Calculated properties

silver copper indium selenide AgCuIn₂Se₄ (I-4), (101) face, terminated by Cu over Se and Ag, from the bulk band edges
functional: r²SCAN+rVV10
electron affinity χ: 5.20 eV

A15 V₃Ir(110) slab, terminated by a half-occupied layer of V over V and Ir
functional: r²SCAN
surface energy: 3.37 J m-2

Be2 N3 P1 (Cmc2₁), C substituting for N, site 4a at 0 0.35 0.86
functional: r²SCAN with HSE06 band edges
ZPL energy for electron capture by the 0 charge state: 4.45 eV
reorganization energy for electron capture by the q = 0 defect: 0.87 eV
average phonon energy for electron capture in charge state 0: 103 meV
lower bound on the Huang–Rhys factor S for electron capture in charge state 0: 8.4
classical nonradiative multiphonon (NMP) barrier for electron capture in charge state 0: 3.69 eV
peak photon energy emitted if electron capture by the 0 charge state is radiative: 3.58 eV

In4GeSb2Te (I-42m), (101) surface, ending in half a plane of Te over In
functional: r²SCAN+rVV10
shift of the outer Te atoms toward the vacuum, relative to the slab midplane: -0.08 angstrom

zircon-type HfSiO₄, interstitial Au diffusion, q=-1
functional: RPA+ on HSE06's orbitals
remark: this method missed its lab check
diffusion barrier along [0 0 1]: 0.42 eV

rutile SnO2 (P42/mnm), Al on Sn's site next to N on O's site
functional: HSE06
magnetic moment (q = +4): 0 μ_B
magnetic moment (q = -1): 1 μ_B

LuCu2O4 (I41/a), (110) surface, ending in O over Lu, from the bulk band edges
functional: r²SCAN
ionisation energy: 5.61 eV

Ca-Pt-Al compound Ca₂PtAl (R3m)
functional: r²SCAN+rVV10
layer strain upon isolation from the bulk: 1.5 %
stacking period per layer in the parent crystal: 7.30 angstrom
shortest distance between atoms in adjacent layers: 4.23 angstrom

hexagonal AgNiO₂ (P6₃/mmc)
functional: r²SCAN+U
volume: 11.5 Å3/atom
observed: AgNiO2 (R-3m): volume 11.45 Å³/atom (diffraction)

zinc-blende ZnSe, interstitial Na diffusion, q=+1
functional: r²SCAN
remark: this method missed its lab check
migration energy Em for 3D transport: 0.94 eV

MgCd2ZnO4 (Imma), Li on Zn's site, in the growth that favours it most
functional: r²SCAN with HSE06 band edges
remark: further charges may be stable
formation energy at the VBM for charge state +1: 1.48 eV
formation energy at the VBM for charge state 0: 1.27 eV
formation energy at the VBM for charge state -1: 1.44 eV

U-Fe-Al compound UFe₈Al₄ (I4/mmm), (101) face, terminated by Fe over Al and, on the other side, terminated by UFe₂Al₂ over Fe
functional: r²SCAN
average surface energy of the two slab faces: 1.94 J m-2
half the trace of the mean surface stress tensor (tensile positive): 0.2 N/m

barium titanium antimonide Ba₄TiSb₄ (P4₂/nmc), interstitial H atom, in the growth that favours it most
functional: r²SCAN+rVV10 with HSE06 band edges
formation energy for EF in the middle of the band gap: 1.18 eV

cuspidine (Ca₄Si₂O₇F₂), vacant Ca site, site 4e at 0.33 0.14 0.92
functional: HSE06
acceptor ionization energy (0/-1): 0.97 eV
(0/-1) charge transition level below the CBM: 5.48 eV
(-1/-2) charge transition level above the VBM: 1.39 eV
(-1/-2) charge transition level below the CBM: 5.06 eV

N7 Sc1 Si4 Sr1(10-10) slab (P6₃mc), terminated by N over SrSi (out of SrScSi), 2 N, Sc (out of SrScSi), 2 Si, 2 N and Si₂N₃
functional: r²SCAN
surface energy: 2.43 J m-2

As4 Ge1 Hg2 Si1(001) slab (I-4), terminated by a half-occupied layer of As over HgSi and, on the other side, terminated by a half-occupied layer of As over HgGe
functional: r²SCAN+rVV10
average surface energy of the two slab faces: 0.79 J m-2
half the trace of the mean surface stress tensor (tensile positive): 1.1 N/m

VO₂(B), (001) face, terminated by O over V
functional: r²SCAN
E_vac − EF: 6.04 eV
observed: VO2 (P21/c): work function 4.81 eV

Hf-Au compound HfAu (P4/nmm), (100) face, terminated by HfAu over HfAu
functional: r²SCAN
E_vac − EF: 3.63 eV

Ag2BeSiS4 (I-4), Sr on Ag's site, site 2c at 0 0.5 0.25, in the growth that favours it most
functional: r²SCAN with HSE06 band edges
formation energy at the VBM for charge state +1: 0.11 eV
formation energy at the VBM for charge state -1: 6.03 eV

2H-WSe₂ (P6₃/mmc), complex of Cl substituting for Se and P substituting for Se
functional: r²SCAN
lowest energy found relative to the nearest-neighbour configuration for defects 4.68 Å apart in charge state 0: 0.04 eV
lowest energy found relative to the nearest-neighbour configuration for defects 4.93 Å apart in charge state 0: 0.30 eV

hexagonal antiperovskite Ba₃SbN(10-11) slab, terminated by a half-occupied layer of N over 2 Ba, from the bulk band edges
functional: r²SCAN+rVV10
ionisation energy: 2.42 eV

Ge1 In1 Te3 (P-31m), Se substituting for Te, in the growth that favours it most
functional: r²SCAN+rVV10 with HSE06 band edges
formation energy at the VBM for charge state 0: 0.07 eV

magnesium ruthenium oxide MgRu₂O₆ (P4₂/mnm), neutral vacant O site, site 8j at 0.3 0.3 0.33, O-rich
functional: r²SCAN
defect formation energy: 2.96 eV

barium calcium ruthenium oxide Ba₃CaRu₂O₉ (P-3m1), (01-11) face, terminated by Ba₂O (out of Ba₃O) over O, from the bulk band edges
functional: r²SCAN
ionisation energy: 3.05 eV

La-Ni-In compound La₃Ni₂In₃ (C2/m), (20-1) face, terminated by a half-occupied layer of La over In
functional: r²SCAN
E_vac − EF: 2.75 eV

barium cobalt silicide BaCoSi (P4/nmm)
functional: r²SCAN+rVV10
ΔHf: -0.41 eV atom⁻¹

C₄H₁₄Br₄N₂Pb(001) slab (P-1), terminated by a half-occupied layer of Pb over 2 Br, 2 H, 2 H and 2 N, from the bulk band edges
functional: r²SCAN+rVV10
ionisation energy: 5.21 eV

clinopyroxene ZnSiO3 (C2/c), (110) surface, ending in O over Zn
functional: r²SCAN
shift of the outer O atoms toward the vacuum, relative to the slab midplane: 0.05 angstrom

Cl1 In1 S1 (P2₁/c)
functional: r²SCAN+rVV10
theoretical direct band gap: 2.84 eV

HfZr5C6 (C2/m), (10-1) surface, ending in HfZr5C6 over HfZr5C6
functional: r²SCAN
surface energy: 1.74 J m-2

m-HfO₂, complex of Al substituting for Hf and La substituting for Hf
functional: r²SCAN
pair binding energy (positive means attraction) for Al_Hf (q = -1) + La_Hf (q = -1) ⇌ (Al_Hf–La_Hf) (q = -2): 0.44 eV

zircon-type ZrSiO₄, interstitial C diffusion, q=-2
functional: HSE06
migration energy barrier along the [1 0 0] direction: 1.77 eV